Computed values

gold in No. 166 / PET-MAD-S 1.6 (machine-learned potential) / V/N 17.9 Å³/atom [observed: Au (Fm-3m): volume = 16.96 Å³/atom (diffraction)]
In2Ga2AsP2Sb in No. 3, external pressure of 0.5 GPa / PBEsol+D3 / V/N 25.1 Å³/atom
RuPdAl2 in No. 225 / LDA / V/N 13.2 Å³/atom
Hf4Ta4Se3S in No. 107 / HSE06+D3(BJ) / V/N 18.2 Å³/atom
Sc4Zn3CuSn4 in No. 44 / r2SCAN / V/N 19.5 Å³/atom
ZrCoGe in No. 129 / MACE-MPA-0 (machine-learned potential) / V/N 15.9 Å³/atom
Ti2ZnN MAX phase, +2% biaxial strain parallel to (0001) / LDA / V/N 12.7 Å³/atom
ZnGa7 in No. 225 / PET-OMat-S (machine-learned potential) / V/N 18.4 Å³/atom
MgGdPtGe2 in No. 119 / HSE06 / V/N 18.8 Å³/atom
SrMg4Sc in No. 216 / WC / V/N 26.3 Å³/atom
Zr3Ag2PdAl3 in No. 189 / OFR2 / V/N 18.0 Å³/atom
ordered Mg0.5Zn0.5O in No. 141 / PBEsol / V/N 9.5 Å³/atom